With DFT (PBEsol), we obtain for InBa₂KBr₆ (No. 146) a formation energy of -1.89 eV per atom.

Calculations on SrGaTaSe5 (C2/c) with hybrid DFT (HSE06) (remark: doubtful: the gap is so narrow that the bands may be inverted) yield an electron effective mass m* of 0.13 mₑ.

Calculations on HgZn3SeTe3 (R3m) (at 1 GPa) with DFT (PBEsol) yield a V/N of 27.5 Å3/atom.

With DFT (PBEsol), we obtain for rutile tin dioxide (No. 136) ((110) plane strained biaxially by +2.4%) a V/N of 12.7 Å3/atom. Experimentally, unstrained SnO2 (P42/mnm) has a volume of 11.91 Å³/atom (diffraction).